## cotunnite (PbCl2) (Pnma), on the r2SCAN+rVV10 structure
B3LYP results
theoretical band gap: 5.21 eV
experiment: band gap 4.88 eV (orthorhombic, 298 K)

## Pd3P2S8 (P-3m1), geometry optimized at the r²SCAN+rVV10 level
CAM-B3LYP results
theoretical band gap: 5.46 eV
experiment: optical gap 2.0 eV (roughly, at 300 K, from a Tauc plot of transmittance, on an exfoliated single crystal)

## h-LuMnO3 (P6_3cm)
HSEsol results
theoretical band gap: 2.66 eV
experiment: band gap 1.1 eV (single crystal, onset of optical conductivity)

## Ruddlesden-Popper Ba2ZrS4, geometry optimized at the r²SCAN+rVV10 level
DD-RSH-CAM with spin-orbit coupling results
theoretical band gap: 1.72 eV